Compound  Space group  Case  Method  Result  measured
Zr₄MoIr₃  I4/mmm  -  r²SCAN+SOC  density of states within about 0.2 eV of the Fermi level 0.417 states/eV per atom  -
Co₅Ni₃Pt₂  Amm2  shear strain of +4.5% between the [010] and [001] directions  GGA-PBEsol  density of states within about 0.2 eV of the Fermi level 1.027 states/eV per atom; spin polarisation near the Fermi level -67.78 %; largest spin moment on one atom 1.813 μB; energy relative to the unstrained cell 8.033 meV/atom; shear stress 4.935 GPa  -
Cu₂AuIn₄  C2/m  -  HSE  density of states within about 0.2 eV of the Fermi level 0.320 states/eV per atom  -
V₄ZnAlC₂  P-6m2  uniaxial strain ∥ [1-100]: +3%, transverse dimensions constant  r²SCAN  density of states within about 0.2 eV of the Fermi level 0.589 states/eV per atom; uniaxial stress, positive in tension 9.670 GPa  -
Hg3SnSe2Te2  P4/mmm  -  mBEEF  density of states within about 0.2 eV of the Fermi level 0.395 states/eV per atom  -
YRh₂P₂  P4/nmm  uniaxial strain ε = +1% along [001]  DFT-LDA  density of states within about 0.2 eV of the Fermi level 0.488 states/eV per atom  -
BaPd₂AsSb  I4/mmm  shear strain of +4.5% between the [001] and [110] directions  r²SCAN  density of states within about 0.2 eV of the Fermi level 0.397 states/eV per atom; energy relative to the unstrained cell 6.080 meV/atom; shear stress 1.869 GPa  -
TiCoPtAl  Pmma  +1.5% uniaxial strain along [010]  GGA-PBEsol  density of states within about 0.2 eV of the Fermi level 0.701 states/eV per atom; energy relative to the unstrained cell 1.193 meV/atom; uniaxial stress, positive in tension 1.584 GPa  -
CoIn  C2/m  -  r²SCAN  density of states within about 0.2 eV of the Fermi level 0.486 states/eV per atom; spin polarisation near the Fermi level -26.95 %; largest spin moment on one atom 1.782 μB  -
TiCuSi  P6₃/mmc  -  GGA-PBEsol  density of states within about 0.2 eV of the Fermi level 0.416 states/eV per atom; shear modulus (Hill average) 95.25 GPa; Young's modulus (Hill average) 238.7 GPa; elastic constant C11 319.6 GPa; elastic constant C12 114.2 GPa; elastic constant C13 103.6 GPa  -
Fe₃Ir  P6₃/mmc  -1.5% (0001) biaxial strain  WC  density of states within about 0.2 eV of the Fermi level 1.191 states/eV per atom  -
NbTaInC  P-3m1  in the NbVInC lattice  GGA-PBEsol  density of states within about 0.2 eV of the Fermi level 0.383 states/eV per atom; shear modulus (Hill average) 133.6 GPa; Young's modulus (Hill average) 341.2 GPa; elastic constant C11 405.8 GPa; elastic constant C12 141.6 GPa; elastic constant C13 199.6 GPa  -
GeTi₂C₂Sn  I-4m2  -  r²SCAN  density of states within about 0.2 eV of the Fermi level 0.689 states/eV per atom  -
ε-NbN  -  -  r²SCAN  density of states within about 0.2 eV of the Fermi level 0.561 states/eV per atom  -
Ni₅Cu  P-6m2  ε_biax = +1.5% in the (0001) plane, all other strains zero  vdW-DF2  density of states within about 0.2 eV of the Fermi level 1.746 states/eV per atom; spin polarisation near the Fermi level -77.44 %; largest spin moment on one atom 0.590 μB  -
CrMnPd₆  P4/mmm  in the CrMnNi₆ lattice  DFT-LDA  density of states within about 0.2 eV of the Fermi level 0.782 states/eV per atom; spin polarisation near the Fermi level 59.90 %; largest spin moment on one atom 2.940 μB  -
Ta₃Pd₂PtIn₃  P-62m  -  GGA-PBEsol  density of states within about 0.2 eV of the Fermi level 0.681 states/eV per atom; shear modulus (Hill average) 49.71 GPa; Young's modulus (Hill average) 136.4 GPa; elastic constant C11 255.7 GPa; elastic constant C12 161.3 GPa; elastic constant C13 148.3 GPa  -
Ta₅Ag₃  C2/m  -0.8% (010) biaxial strain  DFT-LDA  density of states within about 0.2 eV of the Fermi level 0.859 states/eV per atom  -
CrB  Cmcm  -  r²SCAN-L  density of states within about 0.2 eV of the Fermi level 0.657 states/eV per atom; mean Fermi velocity 3.348 10⁵ m/s  -
Pt2Sn5  R-3m  -  GGA-PBEsol  density of states within about 0.2 eV of the Fermi level 0.387 states/eV per atom; shear modulus (Hill average) 30.04 GPa; Young's modulus (Hill average) 81.14 GPa; elastic constant C11 132.9 GPa; elastic constant C12 72.40 GPa; elastic constant C13 69.37 GPa  -
Sb₃InTe₆  R3m  -  r²SCAN+D3(BJ)  density of states within about 0.2 eV of the Fermi level 0.035 states/eV per atom  -
HfTiP  P-62m  uniaxial strain ε = +0.5% along [11-20]  rMS-RPBEl  density of states within about 0.2 eV of the Fermi level 0.874 states/eV per atom; energy relative to the unstrained cell 0.338 meV/atom; uniaxial stress, positive in tension 1.180 GPa  -
W₅Mo₄Fe  P4/mmm  -  MS-PBEl  density of states within about 0.2 eV of the Fermi level 0.487 states/eV per atom; spin polarisation near the Fermi level -4.54 %; largest spin moment on one atom 2.012 μB  -
WC-type TaN  -  shear strain of +2.25% between the [1-100] and [11-20] directions  r²SCAN  density of states within about 0.2 eV of the Fermi level 0.022 states/eV per atom; energy relative to the unstrained cell 3.977 meV/atom; shear stress 5.391 GPa  -
B2 TiRu  -  shear strain of +4.5% between the [110] and [001] directions  r²SCAN  density of states within about 0.2 eV of the Fermi level 0.224 states/eV per atom; mean Fermi velocity 7.438 10⁵ m/s; energy relative to the unstrained cell 8.396 meV/atom; shear stress 4.116 GPa  -
RuPt₂Ni₂Ga₅  P4mm  -  vdW-DF-C09  density of states within about 0.2 eV of the Fermi level 0.445 states/eV per atom  -
RhLi₇  Fm-3m  shear strain of +1.12% between the [001] and [110] directions  HSE12s  density of states within about 0.2 eV of the Fermi level 0.345 states/eV per atom  -
Hf3In2  R-3m  at 1 GPa  rSCAN  density of states within about 0.2 eV of the Fermi level 0.887 states/eV per atom  -
ZrGe  Pnma  -2.25% biaxial strain in the (001) plane  rMS-RPBEl  density of states within about 0.2 eV of the Fermi level 0.219 states/eV per atom  -
Sc₄SnSbTe₂  P2/m  in the Sc₄SnAsTe₂ lattice  DFT-LDA  density of states within about 0.2 eV of the Fermi level 0.342 states/eV per atom  -
L10 FePt  -  pressure: 4 GPa  WC  density of states within about 0.2 eV of the Fermi level 0.629 states/eV per atom; mean Fermi velocity 5.082 10⁵ m/s; spin polarisation near the Fermi level -33.60 %; largest spin moment on one atom 2.794 μB; magnetocrystalline anisotropy per volume (positive for an easy axis) 17.43 MJ/m³; orbital moment of the most magnetic element 0.078 μB  FePt (L1_0, P4/mmm) at ambient pressure: magnetic anisotropy constant 6.6 MJ/m³ (uniaxial Ku); FePt (P4/mmm): ordered moment 2.8 μB (for Fe, by neutron diffraction, on a bulk sample)
BaSrScHfO6  F-43m  -  AM05  density of states within about 0.2 eV of the Fermi level 0.648 states/eV per atom  -